Simulation summary

Compound, Symmetry, System, Functional, Remark, Result, expt.
Mg2Y3Au3In, Amm2, -, DFT (r2SCAN), -, mean atomic volume 22.6 Å³ per atom, -
monoclinic I1 Mg4 S4 Te11 Zn12, Cm, -, DFT (r2SCAN), -, lattice parameter a 14.74 angstrom; lattice parameter b 17.05 angstrom; lattice parameter c 8.558 angstrom, -
Cu8Si, I4/mmm, -, PET-OMat-S (machine-learned potential), -, Voigt–Reuss–Hill shear modulus 49.29 GPa; Hill Young's modulus EH 132.7 GPa; elastic stiffness constant C11 232.7 GPa; elastic stiffness constant C12 71.87 GPa; elastic stiffness constant C13 127.4 GPa; elastic stiffness constant C33 177.2 GPa, -
rhombohedral Ca1 Cd2 O6 Te1, R3, -, DFT (PBEsol), -, ΔHf -1.63 eV per atom, -
orthorhombic Ag1 In1 S2(1 0 0), Pmn21, 6.2 Å thick film, DFT (PBEsol), -, surface formation energy 0.35 J m-2, -
orthorhombic Al3 Cu4 Ga1 Y2, C222, "Zn_Al (4-fold site), 1 out of 9", hybrid DFT (HSE06), -, "near-Fermi-level density of states (DOS, window half-width ≈ 0.4 eV) 0.413 states/eV per atom", -
tetragonal Mg1 O4 V2, I41/amd, "Na_Mg, 1 out of 4", r2SCAN+D3(BJ)-ATM, not the ground state, substitutional energy 1.85 eV, -
tetragonal Cu1 Ir1 Ti4, P4/mmm, -, DFT (PBEsol), -, "elastic stiffness constant C33 193.1 GPa; elastic stiffness constant C44 101.7 GPa; Poisson's ratio (Voigt–Reuss–Hill average) 0.293; speed of sound (longitudinal, polycrystalline) 5.647 km/s; speed of sound (shear waves, polycrystal) 3.054 km/s; Debye temperature from elastic wave velocities 411.6 K", -
β-ZnMoO4, -, -, HISS, -, theoretical largest Eg near the Fermi energy 4.505 eV; theoretical energy gap between occupied and unoccupied states 4.505 eV, "optical gap 3.17 eV (at an unstated temperature, by optical absorption, on a powder of microcrystals)"
rhombohedral Cd1 O3 Sn1, R3c, -, DFT (PBEsol), -, electron band mass 0.15 mₑ, -
rhombohedral Cu3 Pt1(11-20), R-3m, 6.6 Å thick film, DFT (PBEsol), -, work function φ 4.72 eV, -
monoclinic Ag6 Ga5 Zn1(0 1 0), C2/m, 13.1 Å thick film, DFT (PBEsol), -, surface formation energy 0.85 J m-2, -
TiRhCoZn, F-43m, "neutral Rh-on-Co antisite, 32-atom cell, from the pure elements", DFT (r2SCAN), -, E_form -1.17 eV, -
trigonal Ba1 P2 Pt2 Y1(11-20), P-3m1, 4.1 Å thick film, DFT (r2SCAN), -, work function φ 3.38 eV, -
monoclinic Al2 As1 In1 P2, Cm, -, MVS, -, hole effective mass (harmonic mean over directions) 0.353 mₑ, -
Zr3N, R-3c, "(11-20) surface, 14.0 Å film", hybrid DFT (HSE06), -, work function φ 3.03 eV, -
hexagonal Cu1 In3 La3 Rh2(10-10), P-62m, 13.0 Å thick film, DFT (r2SCAN), doubtful, "near-Fermi-level density of states (DOS, window half-width ≈ 0.2 eV) 0.543 states/eV per atom", -
rhombohedral Co8 Cu1 Hf3, R3m, -, DFT (r2SCAN), -, "near-Fermi-level density of states (DOS, window half-width ≈ 0.4 eV) 0.851 states/eV per atom; spin polarisation in the vicinity of the Fermi level -48.14 %; maximum spin magnetic moment on a single atom 1.670 Bohr magnetons", -
Au3Cu, R-3m, "(10-10) surface, 8.2 Å film", DFT (r2SCAN), -, theoretical band gap 0.00 eV, "bulk Au3Cu (ordered L1_2, Pm-3m): band gap 0 eV (metallic, no gap)"
Ba2NiF6, P-3m1, "(10-10) surface, 9.9 Å film", LDA+U, -, EA 0.80 eV, -
isoferroplatinum (FePt3), -, -, DFT (PBEsol), not the ground state, "near-Fermi-level density of states (DOS, window half-width ≈ 0.4 eV) 1.108 states/eV per atom; spin polarisation in the vicinity of the Fermi level -40.36 %; maximum spin magnetic moment on a single atom 3.246 Bohr magnetons", "ordered moment 3.3 μB (Cu3Au type, for Fe, 0 K, saturation moment)"
monoclinic Al4 Ga5 In1 P6 Sb4, Cm, -, DFT (PBEsol), -, ΔHf -0.23 eV per atom, -
orthorhombic Ag1 In2 Ni1(0 1 0), Imm2, 4.3 Å thick film, DFT (r2SCAN), "doubtful: the cells may differ in a second way, such as a distortion that only some of them made, so their differences needn't come from the stated change", work function φ 4.06 eV, -
MgSnZn2O4, Cm, "Au substituting for Zn (site 2 of 2), 1 in 8", hybrid DFT (HSE06), -, theoretical largest Eg near the Fermi energy 0.558 eV; theoretical energy gap between occupied and unoccupied states 0.000 eV, -